{"formula": "HfFeRhIn", "sg": "#216", "xc": "DFT-PBEsol", "remark": "without LO-TO splitting", "highest Γ-point phonon frequency [1/cm]": 215}
{"formula": "Zr4WN5", "sg": "R-3m", "xc": "MACE-MPA-0 (machine-learned potential)", "remark": "without LO-TO splitting", "highest Γ-point phonon frequency [1/cm]": 458}
{"formula": "Co2Pt2Ni7", "sg": "#12", "xc": "EAM (force field)", "remark": "without LO-TO splitting", "highest Γ-point phonon frequency [1/cm]": 300}
{"formula": "Zn4S3Te", "sg": "#6", "xc": "Stillinger-Weber (force field)", "remark": "without LO-TO splitting", "highest Γ-point phonon frequency [1/cm]": 447}
{"formula": "AuGa3As2Se2", "sg": "#115", "xc": "DFT-PBEsol", "remark": "without LO-TO splitting", "highest Γ-point phonon frequency [1/cm]": 264}
{"formula": "GaBP2", "sg": "P3m1", "xc": "SevenNet-l3i5 (machine-learned potential)", "remark": "without LO-TO splitting", "highest Γ-point phonon frequency [1/cm]": 771}
{"formula": "anatase TiO2", "sg": "I41/amd", "case": "-1% biaxial strain in the (001) plane", "xc": "DFT-PBEsol", "remark": "without LO-TO splitting", "highest Γ-point phonon frequency [1/cm]": 644, "measured": "unstrained TiO2 (anatase, I41/amd): highest zone-centre phonon = 639 cm⁻¹ (powder, Raman)"}
{"formula": "FeNi2Au", "sg": "#166", "xc": "PET-OMat-S (machine-learned potential)", "remark": "without LO-TO splitting", "highest Γ-point phonon frequency [1/cm]": 289}
{"formula": "Nb2RuTi3", "sg": "#194", "xc": "DFT-r2SCAN", "remark": "without LO-TO splitting", "highest Γ-point phonon frequency [1/cm]": 391}
{"formula": "Nb5CuAl4", "sg": "P4/mmm", "xc": "SevenNet-l3i5 (machine-learned potential)", "remark": "without LO-TO splitting", "highest Γ-point phonon frequency [1/cm]": 324}
{"formula": "Hf5BSn3", "sg": "#193", "xc": "SevenNet-0 (machine-learned potential)", "remark": "without LO-TO splitting", "highest Γ-point phonon frequency [1/cm]": 415}
{"formula": "CuMg2GaTe4", "sg": "#121", "xc": "MACE-MPA-0 (machine-learned potential)", "remark": "without LO-TO splitting", "highest Γ-point phonon frequency [1/cm]": 254}